First-principles data

| Compound | Space group | Case | Functional | Remark | Result | expt. |
|---|---|---|---|---|---|---|
| spinel Fe₂MnO₄ | - | - | r²SCAN+D4 | - | lattice constant a 8.456 Å | a = 8.511 Å (spinel) |
| chalcopyrite As₂CdGe | I4̄2d, no. 122 | - | revPBE+D3 | - | formation energy 0.01 eV/atom | formation enthalpy -64.8 kJ/mol |
| CuNb3O8 | P21/c | - | PBE | - | volume 11.9 Å³/atom | volume 11.67 Å³/atom (diffraction) |
| wolframite-type O₄WZn | - | - | r²SCAN+D3 | - | static dielectric constant 17.4 | static permittivity 15 (microwave permittivity) |
| perovskite KCoF3 | Pm-3m | on the r2SCAN+U structure | r²SCAN+U with independent particles and r²SCAN+U's gap, at 589 nm | - | refractive index 1.55; birefringence 0.00203 | refractive index 1.468 (powder, at 589 nm, grain immersion) |
| CuAu-type IrNb | - | - | revTPSS | - | formation energy -0.52 eV/atom | - |
| monoclinic CaB₃O₃(OH)₅·4H₂O | P2₁/c, no. 14 | - | rVV10 | - | bulk modulus 37 GPa | - |
| RhSb3 | Im-3 | - | PBEsol, Reuss's bound at 300 K, on the crystal relaxed again in that | - | bulk modulus 97 GPa | bulk modulus 95 GPa (skutterudite, powder, 298 K, Birch fit below 10 GPa, B0' fixed at 6, high-pressure XRD) |
| chalcostibite CuS₂Sb | Pnma, no. 62 | - | PBEsol, harmonic, on the crystal relaxed again in that | - | highest phonon at Γ with LO-TO splitting 343 cm⁻¹ | - |
| chalcopyrite AgInS₂ | I4̄2d, no. 122 | - | RPBE | - | computed band gap 0.45 eV | band gap 1.9 eV (chalcopyrite) |
| cubic EuO₃Ti | - | - | B3LYP | - | formation energy -3.40 eV/atom | - |
| cubic Ag₂O₄W | - | using the r²SCAN-relaxed structure | B3LYP | - | computed least direct gap 3.67 eV | band gap 3.21 eV (powder, diffuse reflectance) |
| monoclinic Ca₂InNbO₆ | P2₁/c, no. 14 | - | BLYP | - | computed least direct gap 3.36 eV | - |
| RbCu2VS4 | Ama2 | - | r²SCAN+D4 | - | computed band gap 1.28 eV | band gap 1.45 eV (optical measurement) |
| CsCl-type TlBr | Pm-3m | - | r2SCAN | - | elastic constant C33 42.2 GPa; elastic constant C44 8.6 GPa; elastic constant C66 8.6 GPa | C44 7.54 GPa (cubic, single crystal, 298 K) |
| rock-salt SeSr | Fm3̄m, no. 225 | - | r²SCAN0 | - | computed least direct gap 4.69 eV | smallest direct gap 4.47 eV (NaCl type, single crystal, 2 K, direct gap at X point) |
| rock-salt PbTe | - | - | HSEsol | - | volume 33.4 Å³/atom | volume 29.18 Å³/atom (diffraction) |
| cotunnite (PbCl2) | Pnma | - | r²SCAN, corrected for spin-orbit coupling | - | formation energy -1.29 eV/atom | formation enthalpy -359.4 kJ/mol (298 K) |
| orthorhombic K₄Nb₆O₁₇ | Pna2₁, no. 33 | - | HSEsol | - | formation energy -2.72 eV/atom | - |
| perovskite BaS₃Zr | - | using the r2SCAN-rVV10 relaxed structure | HSE06 with spin-orbit coupling | - | computed least direct gap 1.75 eV | band gap 1.73 eV (perovskite, direct, UV-Vis and photoluminescence) |
| orthorhombic PdSe2 | Pbca | - | PBEsol | without LO-TO splitting | highest zone-center phonon frequency 196 cm-1 | highest zone-centre phonon 271.5 cm⁻¹ (orthorhombic puckered pentagonal layered, 300 K, Raman) |
| wolframite-type MnMoO₄ | - | - | PBE0 | - | formation energy -2.02 eV/atom | MnMoO4 (C2/m): formation enthalpy -290.7 kcal/mol (298 K) |
| Cs2W3O9(TeO3) | P63 | - | r²SCAN+rVV10 | - | elastic constant C33 59.3 GPa; elastic constant C44 24.3 GPa; elastic constant C66 51.3 GPa | - |
| brucite Mg(OH)2 | P-3m1 | - | revPBE | without LO-TO splitting | highest zone-center phonon frequency 3793 cm-1 | highest zone-centre phonon 3650 cm⁻¹ (layered 1T brucite type, Raman spectroscopy) |